DFT results

Mg2SSe (P4/mmm), (3+3) SL by MS-PBEl -> mean atomic volume 19.4 Å³/atom
CaCdO2 (R-3m) by PET-OMAD-S (machine-learned potential) -> mean atomic volume 13.2 Å³/atom
AlCsS2 (C2/c), +1.6% uniaxial deformation along [010] by DFT-PBEsol -> mean atomic volume 30.3 Å³/atom
S2TeZn3 (R3m) by PET-OMAD-S (machine-learned potential) -> mean atomic volume 22.0 Å³/atom
Au2CaYZn2 (C2/m) by DFT-r2SCAN -> mean atomic volume 21.4 Å³/atom
S (sulphur) (Cmcm) by rev-vdW-DF2 -> mean atomic volume 23.9 Å³/atom; vs measured: S (Fddd): volume 25.76 Å³/atom (298 K, diffraction)
BaO6SrZr2 (Imm2) by DFT-r2SCAN -> mean atomic volume 14.4 Å³/atom
SnGe4S2Se3 (R3m) by PET-OMat-S (machine-learned potential) -> mean atomic volume 23.7 Å³/atom
Bi2GeTe4 (R-3m) by rVV10 -> mean atomic volume 33.9 Å³/atom; vs measured: volume 29.61 Å³/atom (diffraction)
NbRbTe2 (P-6m2) by DFT-PBEsol -> mean atomic volume 28.4 Å³/atom
HfMg6O8 (Fm-3m) by PET-OMat-S (machine-learned potential) -> mean atomic volume 10.8 Å³/atom
As2Mg4O (I4/mmm) by r2SCANh -> mean atomic volume 16.4 Å³/atom
Pt3CuAl2 (P3m1), +1.2% biaxial strain in the (0001) plane by DFT-PBEsol -> mean atomic volume 14.7 Å³/atom
tetragonal BaTiO3 (P4mm), -2.4% biaxial strain in the (110) plane by DFT-r2SCAN -> mean atomic volume 12.5 Å³/atom; vs measured: unstrained BaTiO3 (P4mm): volume 12.86 Å³/atom (diffraction)
PbNb2O6 (C2/m), +1.5% biaxial strain in the (001) plane by MACE-MPA-0 (machine-learned potential) -> mean atomic volume 15.8 Å³/atom; vs measured: unstrained PbNb2O6 (R3m): volume 13.62 Å³/atom (diffraction)
Al3As4Ga (R3m) by OFR2 -> mean atomic volume 22.7 Å³/atom
Al2BaZn2 (I4/mmm) by DFT-HSE06 -> mean atomic volume 22.6 Å³/atom
Al3Ni2 (Immm) by BEEF-vdW -> mean atomic volume 13.5 Å³/atom
AgCuZn2 (Pmmn) by PET-OMat-S (machine-learned potential) -> mean atomic volume 14.6 Å³/atom
Al2As2InP (Cm) by DFT-PBEsol -> mean atomic volume 23.5 Å³/atom
MgO4Pb3 (P-43m) by AM05 -> mean atomic volume 18.8 Å³/atom
MoTa4 (C2/m) by SOGGA -> mean atomic volume 17.1 Å³/atom
Ca3MgN (Pm-3m) by HSE12+SOC -> mean atomic volume 25.1 Å³/atom
wurtzite cadmium telluride, at 2 gigapascals by DFT-PBEsol -> mean atomic volume 32.8 Å³/atom; vs measured: CdTe (F-43m) at ambient pressure: volume 34.01 Å³/atom (diffraction)
YCo2Ge2 (I4/mmm), +3% biaxial strain in the (001) plane by DFT-r2SCAN -> mean atomic volume 16.0 Å³/atom
GaGeP (P3m1) by Hartree-Fock+SOC -> mean atomic volume 22.2 Å³/atom
scheelite-type LuVO4 (I41/a) by SevenNet-0+D3(BJ) (machine-learned potential) -> mean atomic volume 11.4 Å³/atom; vs measured: LuVO4 (I41/amd): volume 12.80 Å³/atom (298 K, diffraction)
ZrPtS4 (C2/m) by HSE06+D3(BJ) -> mean atomic volume 19.3 Å³/atom
TiMo2B4 (Immm) by HSEsol -> mean atomic volume 9.2 Å³/atom
WSO2 (Cmmm) by DFT-r2SCAN -> mean atomic volume 18.3 Å³/atom
alpha-molybdenum diboride by DFT-r2SCAN -> mean atomic volume 8.7 Å³/atom; vs measured: volume 8.27 Å³/atom (diffraction)
AgAl2MgSr (Imm2) by DFT (LDA) -> mean atomic volume 22.1 Å³/atom